DFT results

Crystal; Space group; Case; Theory; Volume [Å^3/atom]; measured
CoCuZnAl; P4mm; at 8 GPa; MACE-MPA-0 (machine-learned potential); 11.7; -
Pd; Fm-3m, cubic; -; PBEsol; 14.6; volume = 14.71 Å³/atom (diffraction)
HfVO4; Cmmm, orthorhombic; at 8 GPa; PET-OMat-S (machine-learned potential); 11.1; -
Pb3CdTe4; Imma, orthorhombic; -0.8% biaxial strain in the (100) plane; PBEsol; 31.5; -